Compound & Space group & Case & Method & Result & experimental value \\
\hline
CoMn & Pm-3m, #221 & - & HSE & average DOS within approximately ±0.4 eV of the Fermi level 0.721 states/eV per atom; spin polarisation in the vicinity of the Fermi level -66.49 %; maximum atom-resolved spin moment 3.994 Bohr magnetons & - \\
Sr$_2$LaTaO$_6$ & R-3, #148 & - & B3LYP & lowest zone-center optical phonon frequency (negative if imaginary) 69.99 cm⁻¹ & - \\
InGeCrF$_6$ & P3, #143 & - & LDA & cell volume per atom 15.0 Å³ per atom & - \\
CuY$_2$ScN & P4/mmm, #123 & - & PET-OMAD-S (machine-learned potential) & cell volume per atom 19.1 Å³ per atom & - \\
CaMg$_3$H$_4$N$_4$ & P2, #3 & - & RS-DDH & calculated E$_g$ 4.33 eV & - \\
BeGaAlTe4 & I-4 & +1.6% biaxial strain in the (001) plane & r²SCAN & energy difference ΔE with respect to the unstrained lattice 2.945 meV/atom; average in-plane stress (tensile positive) 0.984 GPa & - \\
BaPbWO$_6$ & P312, #149 & at 6 GPa & r²SCAN & orientationally averaged electronic relative permittivity ε$_r$,∞ 4.638; polarization-averaged long-wavelength refractive index 2.154 & - \\
beta-lutetium disilicate & - & - & HISS & cell volume per atom 12.5 Å³ per atom & volume 12.51 Å³/atom (293 K, diffraction) \\